HSE06 run on rhombohedral Tm₂Ba₃S₆ (R3̄c) finished: atomic volume = 27.2 Å^3/atom
GGA-PBE run on KTiH5 (P4/n) finished: atomic volume = 9.5 Å^3/atom
HSE06 run on CaZrF6 (Cmcm) finished: atomic volume = 21.6 Å^3/atom
r²SCAN run on monoclinic La₂BaO₄ (P2₁/m) finished: atomic volume = 21.2 Å^3/atom
r²SCAN run on MgB3C (P4/mbm), no spin finished: atomic volume = 8.9 Å^3/atom
GGA-PBE run on HfMo (P4/nmm) finished: atomic volume = 18.7 Å^3/atom
GGA-PBE run on monoclinic V₃Te₄ (C2/m) finished: atomic volume = 23.3 Å^3/atom [experiment: volume = 22.29 Å³/atom (diffraction)]
GGA-PBE run on Ca4TiN4 (P-1) finished: atomic volume = 15.9 Å^3/atom [experiment: volume = 15.77 Å³/atom (diffraction)]
GGA-PBE run on tetragonal WCuPN₄ (I4̄) finished: atomic volume = 12.6 Å^3/atom
r2SCAN+rVV10 run on monoclinic InBr₃ (C2/m) finished: atomic volume = 30.9 Å^3/atom [experiment: volume = 30.33 Å³/atom (diffraction)]
PBE0 run on AcNbO4 (I41/a) finished: atomic volume = 15.2 Å^3/atom
r²SCAN run on hexagonal BePtMn (P6₃/mmc) finished: atomic volume = 12.7 Å^3/atom